Formula, Space group, Theory, Average volume per atom [Å^3/atom], expt.
Co1 Cu3 Ni1, I4mm, EAM (force field), 11.5, -
Bi₂O₂Te (bismuth oxytelluride), I4/mmm, r2SCAN meta-GGA, 20.4, -
C2 Hf1 N1 Ti2, P3m1, r2SCAN meta-GGA, 10.7, -
O12 Se1 W3, R3̄, SevenNet-l3i5 (machine-learned potential), 12.6, -
C3 Mo2 Sc2, P1̄, r2SCAN meta-GGA, 13.0, -
Ga1 Mg4 Sn1, P4/mmm, r2SCAN meta-GGA, 24.0, -
Rh6 Ti5 V1, Immm, PET-OMat-S (machine-learned potential), 14.8, -
Cs1 S3, P1̄, DFT (PBEsol), 29.9, volume = 30.64 Å³/atom (diffraction)